First-principles data

HgMg6S2Te8Zn3 (Cm, #8) ((100) biaxial strain, ε = -2%) was studied in HSE06, where its theoretical bandgap equals 1.29 eV.
Cs2LiNF6 (Fm-3m) (at 3 GPa) was studied in LDA, where its theoretical bandgap equals 2.76 eV.
Ca3LaS4 (Cmmm) was studied in PET-OMAD-S (machine-learned potential), where its cell volume per atom equals 22.9 Å3/atom.
Within PET-MAD-S 1.6 (machine-learned potential), AgHg2MgTe4 (Ama2, #40) is found to have an incompressibility of 39 GPa.
Within MEAM (force field), Mn2Fe3Co5 (P4/mmm) (at 6 GPa) is found to have a cell volume per atom of 11.2 Å3/atom.
beta-O (R-3m) was studied in DD-r²SCANH, where its net magnetic moment μ equals 1.00 μ_B/atom.
C2H6Zn (P2_1/c, #14) (at p = 6 GPa) was studied in r²SCAN+D3(BJ), where its cell volume per atom equals 7.1 Å3/atom.
Within r2SCAN, H6NaO6P (P2_12_12_1, #19) (at p = 7.5 GPa) is found to have a cell volume per atom of 7.8 Å3/atom. Experimentally, H6NaO6P (P212121) at ambient pressure has a volume of 9.77 Å³/atom (diffraction).
Br6CoPt (C2/m, #12) (collinear AFM, moments changing sign from one (110) plane to the next) was studied in TASK, where its maximum site-projected spin moment equals 2.636 Bohr magnetons.
Al4Ni7Sn (P-3m1, #164) was studied in PBEsol, where its calculated density equals 7.255 g/cm3, its average nearest-neighbor distance equals 2.444 Å, its unit-cell edge length a equals 3.992 Å, its c equals 10.57 Å and its average Ni-site bond length (first coordination sphere) equals 2.667 Å.
skippenite (Bi2Se2Te) (R-3m, #166) (under uniaxial strain of +1.2% in the [0001] direction) was studied in PET-MAD-S 1.6+D3(BJ) (machine-learned potential), where its cell volume per atom equals 30.9 Å3/atom. Measurements on unstrained Bi2Se2Te (R-3m) find a volume of 29.43 Å³/atom (diffraction).
Within r2SCAN, ScRh4In3 (Pmmm) is found to have a cell volume per atom of 16.5 Å3/atom.